Simulation summary

We ran DFT-LDA on anatase TiO2 (I41/amd) and found that its atomic volume is 11 A^3/atom. Measurements on it find a volume of 11.36 Å³/atom (diffraction).

We ran GGA-PBEsol on CdHgZn2S4 (P3m1) and found that its lattice parameter a is 3.944 angstrom, its cell parameter along the c axis is 13.07 angstrom, its density is 5.394 g/cc and its average distance from each atom to its closest neighbor is 2.389 angstrom.